Simulation summary

rock-salt aluminum arsenide (space group #225) was studied in DFT-r2SCAN (remark: without LO-TO splitting), where its top zone-centre optical mode equals 175 cm⁻¹. In the lab, AlAs (zinc blende, F-43m) shows a highest zone-centre phonon of 363 cm⁻¹ (Raman).